Na2CN2 [C2/m] | PBEsol | lowest zone-centre optic mode frequency (negative when imaginary) 131.3 cm⁻¹ | mean clamped-ion dielectric constant 2.786 | long-wavelength refractive index n∞ averaged over polarisation directions 1.669
CsSrBiBr6 [P312], +1.6% (11-20) biaxial strain, out-of-plane dimension fixed | HISS | calculated smallest valence-to-conduction band gap at the same k-point 4.846 eV
In2PbBr6 [R3] | PET-OMat-S+D3(BJ) (machine-learned potential) | Hill shear modulus 4.99 GPa | Young's modulus (Voigt–Reuss–Hill average) 12.65 GPa | C11 17.28 GPa | C12 5.85 GPa | C13 4.34 GPa | C33 17.82 GPa
ordered Mg0.6Zn0.4O [R-3m] | r2SCAN+D3(BJ) (remark: doubtful: it includes the strain energy of another functional's geometry) | formation energy per atom -2.50 eV/atom
GePb8C [R3m] | vdW-DF3-opt2 | cell volume per atom 35.4 Å3/atom
SiO2 [C222_1], at 6 GPa | DD-r2SCANH | calculated smallest valence-to-conduction band gap at the same k-point 10.45 eV; vs experimental value: SiO2 (P42/mnm) at ambient pressure: optical gap = 8.75 eV (single crystal, 290 K, optical absorption threshold)
BeCu2SnTe4 [I-4] | HISS | cell volume per atom 26.9 Å3/atom
ilmenite-type CuVO3 [R-3] | LDA | calculated band gap Eg 0.66 eV
MoAs2 [C2/m] | SCAN+rVV10 | calculated band gap Eg 0.00 eV; vs experimental value: band gap = 0 eV (a metal, no gap)
Be2PbS3 [P-3m1] | PBEsol | C33 195.9 GPa | C44 40.06 GPa | Poisson's ratio (Voigt–Reuss–Hill average) 0.307 | longitudinal wave velocity of the polycrystalline aggregate 5.058 km s⁻¹ | transverse elastic wave velocity in the polycrystal 2.670 km s⁻¹ | Debye characteristic temperature from elastic data 353.6 K
ordered KLu2Ta0.5Nb0.5O6 [Cm] | PBE0+SOC | calculated band gap Eg 6.01 eV
Cu2Ga2Sn [P-3m1] | PET-OMat-S (machine-learned potential) | formation energy per atom 0.03 eV/atom
LaTi2In3 [P4/mmm], keeping the LaSc2In3 lattice | PBEsol | D(E) averaged from about 0.2 eV below to about 0.2 eV above EF 1.122 states/eV per atom | spin polarization near the Fermi level -22.28 % | maximum local spin moment 0.548 μ_B
Ta4WV [P4/mmm] | LDA | cell volume per atom 16.1 Å3/atom
Zr3N2 [R-3m], at 4.5 GPa | r²SCAN | a-axis length 3.241 angstrom | unit-cell parameter c 23.49 angstrom | calculated density 7.035 g/cm³ | nearest-neighbor distance averaged over all atoms 2.282 angstrom | d_min(Zr–first shell) 2.277 angstrom | longest Zr bond length in the first coordination shell 2.291 angstrom
MnFePdGa [F-43m] | HSE06 (remark: doubtful) | cell volume per atom 14.5 Å3/atom
ordered ZnS0.5Se0.5 [P-4m2] | PBEsol | calculated band gap Eg 1.55 eV
Lu2In [P63/mmc] | PBEsol | cell volume per atom 25.1 Å3/atom
La2RhGa [P4/mmm] | PBEsol | cell volume per atom 23.6 Å3/atom
ZrFeIrIn [F-43m] | PET-OMat-S (machine-learned potential) | longitudinal wave velocity of the polycrystalline aggregate 4.662 km s⁻¹ | transverse elastic wave velocity in the polycrystal 2.493 km s⁻¹ | Debye characteristic temperature from elastic data 324.9 K
SrPbC4N4S4 [C2] | SevenNet-l3i5 (machine-learned potential) | lowest zone-centre optic mode frequency (negative when imaginary) 27.57 cm⁻¹
2-MnP4 | DD-RSH-CAM (remark: doubtful: the k-points may have missed a band edge, or a crossing of bands) | calculated band gap Eg 1.88 eV; vs experimental value: MnP4 (monoclinic 8-layer (8L), C2/c): band gap = 0.28 eV (single crystal, thermal gap, twice the resistivity activation energy, resistivity vs temperature)
Sr2Hg4AlInSi2 [C2] | r²SCAN | lowest zone-centre optic mode frequency (negative when imaginary) 26.17 cm⁻¹
α-Bi2SeO5 [Aem2], +4.5% biaxial strain in the (001) plane | SevenNet-l3i5+D3(BJ) (machine-learned potential) | E(ε) − E(0) 12.78 meV/atom | average of the two in-plane principal stresses (tension taken as positive) 2.494 GPa
chalcopyrite CuBSe2 | LDA | formation energy per atom -0.13 eV/atom
ordered LiAlSi0.75Ge0.25 [P-43m] | PBEsol | Hill shear modulus 52.97 GPa | Young's modulus (Voigt–Reuss–Hill average) 124.7 GPa | maximum phonon frequency at Γ (simulation cell) 411.1 cm⁻¹ | energy of mixing ΔE_mix (reference states: LiAlGe and LiAlSi, both in space group F-43m) -0.394 meV/atom | Poisson's ratio (Voigt–Reuss–Hill average) 0.177 | longitudinal wave velocity of the polycrystalline aggregate 7.579 km s⁻¹
AuAlS2 [P2/c], +1.5% uniaxial strain along [001] | HSE06 | longest S bond length in the first coordination shell 2.478 angstrom | average transverse strain -0.275 %
SnGe [Pmna], +2% uniaxial strain along [010] | r2SCAN+D3(BJ) | cell volume per atom 28.6 Å3/atom
CuSi2P3 [Imm2], at 9 GPa | r²SCAN (remark: without LO-TO splitting) | maximum zone-center phonon frequency (no LO-TO splitting) 575 cm⁻¹
MnAg2 [P4/nmm] | HSE06 (remark: not the ground state; doubtful) | spin polarization near the Fermi level -24.01 % | Hill shear modulus 24.60 GPa | Young's modulus (Voigt–Reuss–Hill average) 66.61 GPa | C11 124.1 GPa | C12 33.82 GPa | C13 70.21 GPa
MnAu5 [P-62m] | r2SCAN+rVV10 | D(E) averaged from about 0.2 eV below to about 0.2 eV above EF 0.335 states/eV per atom | spin polarization near the Fermi level -20.13 % | maximum local spin moment 4.406 μ_B
W2RuPt [Pmmm] | r2SCAN+rVV10 | cell volume per atom 14.8 Å3/atom